Computed values

- InTe (indium monotelluride) in #160, two-dimensional crystal, 2 layers: PBE0@PBE calculated E<sub>g</sub> 2.03 eV [observed: InTe (P63/mmc): band gap 1.8 eV (film, 2 layers, scanning tunnelling spectroscopy)]
- MoGeSi in #107: PBEsol+SOC density of electronic states g(E) within roughly 0.2 eV on either side of the Fermi level 0.126 states/eV per atom
- Ga4C in R-3m, neutral C vacancy (2-fold site), 30-atom cell: PBE density of electronic states g(E) within roughly 0.4 eV on either side of the Fermi level 0.307 states/eV per atom
- (111) Rb<sub>2</sub>SbCl<sub>6</sub> surface in #225, 5.8 Å film: optB88-vdW density of electronic states g(E) within roughly 0.2 eV on either side of the Fermi level 0.401 states/eV per atom
- (11-20) Mg<sub>2</sub>SSe surface in #156, 8.3 Å film: PBE surface energy γ 0.46 J m-2
- (001) cubic dititanium carbide surface, 6.4 Å film: PBEsol surface energy γ 2.16 J m-2
- GeSi<sub>3</sub> in #63: PBE cell volume per atom 21.3 Å³/atom
- Ta<sub>2</sub>NbN<sub>3</sub>, thin film exposing the (10-10) face, about 14 Å thick (on the ordered crystal's own axes), with C for the outermost N: PBEsol vacuum work function 4.66 eV
- (001) rutile germanium dioxide surface in #136, 4.4 Å film: PBEsol CBM depth below vacuum 6.35 eV
- HfGeSi<sub>2</sub>O<sub>8</sub> in #25: PBEsol calculated largest spacing between adjacent energy levels near the Fermi level 2.782 eV, calculated HOMO-LUMO gap 2.782 eV
- (110) MgMnN<sub>2</sub> surface in #122, 8.0 Å film: MACE-MPA-0 (machine-learned potential) surface energy γ 1.10 J m-2
- TaN in P-6m2, Hf substituting for Ta, under -2.4% of biaxial strain in the (0001) plane, 12.5% Hf: r²SCAN+SOC density of electronic states g(E) within roughly 0.4 eV on either side of the Fermi level 0.209 states/eV per atom
- cuprostibite (dicopper antimonide), (001) face, 18.5 Å film: PBE+D3(BJ) calculated E<sub>g</sub> 0.00 eV [observed: bulk Cu2Sb (P4/nmm): band gap 0 eV (a metal, no gap)]
- cubic K<sub>2</sub>Sn<sub>2</sub>O<sub>3</sub>, V<sub>K</sub><sup>×</sup> center, 28-atom cell, from the pure elements: SevenNet-0 (machine-learned potential) defect formation enthalpy ΔH<sub>f</sub> 1.76 eV
- ScGaAl<sub>6</sub>N<sub>8</sub> in #216: PBEsol mean high-frequency relative permittivity 5.192
- chalcopyrite CuGaSe2 in I-42d, (110) surface, 7.9 Å film: r²SCAN+D3(BJ) ionization energy 5.31 eV